DFT results

LDA gives Mg2GeO4 in Fd-3m (+1% biaxial strain in the (110) plane) a volume per atom of 10 Å³ per atom. Measurements on unstrained Mg2GeO4 (Fd-3m) find a volume of 10.01 Å³/atom (diffraction).
LDA predicts that GeO8Si3 in Imm2, orthorhombic (remark: doubtful: it includes the strain energy of another functional's geometry) has a ΔE relative to the Cmmm configuration of 2.749 meV per atom.
PBE gives Ca2NbO6Ru in I4/m, tetragonal a volume per atom of 12 Å³ per atom.
PBE predicts that CoMnNi6 in P4/mmm, tetragonal (-3% uniaxial strain along [001]) has a net magnetic moment μ of 1.1 μ_B/atom.
PBEsol gives GePd4Si in C2/m, monoclinic a volume per atom of 16 Å³ per atom.
PBEsol gives S6SiZn4 in Cc, monoclinic an enthalpy of formation of -0.7 eV/atom.
PBE predicts that NbO10Ta2V in Pm, monoclinic (+3% uniaxial strain along [100], other dimensions held) has a theoretical bandgap of 1.5 eV.
HSE06@PBE predicts that SrZn2As2 in P-3m1 has a theoretical minimum direct energy gap of 0.903 eV.
r2SCAN gives GeS2 in Pa-3, cubic a N(E) within ~0.4 eV of E_F of 0.392 states/eV per atom.
PBEsol gives CoNiPd in I4mm, tetragonal (on the lattice of FeCoNi) an average nearest-neighbor distance of 2.358 Å and a Pd-site bond length averaged over the 14 nearest neighbours of 2.598 Å.
PET-MAD-S 1.6 (machine-learned potential) predicts that Al4As3Sb in Pmm2 (-0.8% biaxial strain in the (100) plane) has an energy difference ΔE with respect to the unstrained lattice of 1.245 meV per atom and a ⟨σ_∥⟩ (tension positive) of -1.045 GPa.
PW91 gives Bi2Y in Cmce, orthorhombic an enthalpy of formation of -0.6 eV/atom.
GW (G0W0 from PBE) gives rhombohedral MoS2 a theoretical bandgap of 1.1 eV.
SevenNet-l3i5 (machine-learned potential) gives WMoO6 in Pmm2 a volume per atom of 15 Å³ per atom.
r2SCAN gives Ga3In5Te8 in C2, monoclinic (+2.25% shear strain between [100] and [010]) a theoretical minimum direct energy gap of 0.683 eV.
PBEsol gives Ag7LiO4 in R-3m, rhombohedral a theoretical minimum direct energy gap of 0.479 eV.
GFN1-xTB (tight binding) gives AlB3N4 in Pmm2 (at 1.5 GPa) (remark: doubtful: it relaxed to a cell whose proportions differ from the given one's by over 8%) a volume per atom of 11 Å³ per atom.
r2SCAN gives O8Si3Sn in Immm, orthorhombic (remark: doubtful: it includes the strain energy of another functional's geometry) an enthalpy of formation of -2.5 eV/atom.
PBEsol predicts that In2GaSb2As in P3m1 has a volume per atom of 31 Å³ per atom.
PBEsol gives AlCMoTi in P-3m1, trigonal (+3% biaxial strain in the (0001) plane) a N(E) within ~0.2 eV of E_F of 0.290 states/eV per atom, an energy difference ΔE with respect to the unstrained lattice of 23.68 meV per atom and a ⟨σ_∥⟩ (tension positive) of 9.345 GPa.
r2SCAN predicts that Cd2STe in P3m1, trigonal has a volume per atom of 30 Å³ per atom.
HSE06@PBE gives CO4Si in Cmmm, orthorhombic (at 4 GPa) a theoretical bandgap of 4.3 eV.
r2SCAN predicts that B2 CoFe has a net magnetic moment μ of 2.4 μ_B/atom. In the lab, CoFe (Pm-3m) shows a saturation moment per atom of 2.5 μB (ordered CsCl type, 298 K, atomically ordered, approximate value).
PBEsol gives MoS2Se2W in P3m1, trigonal a theoretical bandgap of 0.7 eV. In experiments on MoS2Se2W (alloy, P63/mmc), the optical gap is 1.74 eV (nanostructure, UV-Vis absorbance).
PBE gives delta-WN in P-6m2 (+1.5% uniaxial strain along [11-20], other dimensions held) a N(E) within ~0.2 eV of E_F of 0.527 states/eV per atom, a mean carrier speed at the Fermi energy of 6.859 10⁵ m/s, an energy difference ΔE with respect to the unstrained lattice of 4.440 meV per atom and a uniaxial normal stress (compression negative) of 9.002 GPa.
GFN1-xTB (tight binding) predicts that GeSn in R-3m, rhombohedral (+0.75% uniaxial strain along [11-20]) has an energy difference ΔE with respect to the unstrained lattice of 0.279 meV per atom and a uniaxial normal stress (compression negative) of 0.437 GPa.
HSE06@PBE gives wurtzite GaN (+3% biaxial strain in the (0001) plane, other dimensions held) a theoretical bandgap of 2.7 eV. When unstrained GaN (P63mc) is measured, the band gap is 3.45 eV (298 K, direct).
PBE gives AlAs in F-43m, cubic (on the lattice of AlP) an average nearest-neighbor distance of 2.384 Å and an As-site bond length averaged over the 4 nearest neighbours of 2.384 Å.
PBE gives rutile (O2Ti) (-0.75% biaxial strain in the (100) plane) a volume per atom of 11 Å³ per atom. In experiments on unstrained O2Ti (P42/mnm), the volume is 10.40 Å³/atom (diffraction).
r2SCAN+rVV10 gives V2HfSi in Fm-3m (remark: doubtful) a N(E) within ~0.2 eV of E_F of 0.844 states/eV per atom and a mean carrier speed at the Fermi energy of 2.061 10⁵ m/s.
PBEsol predicts that Ge4Si3Ti in P-43m, cubic has a lowest zone-center optical phonon frequency (negative if imaginary) of 65.84 cm^-1.
r2SCAN+D3(BJ) gives CaF4Sr in P4/mmm, tetragonal (remark: doubtful: it includes the strain energy of another functional's geometry) an enthalpy of formation of -4.2 eV/atom.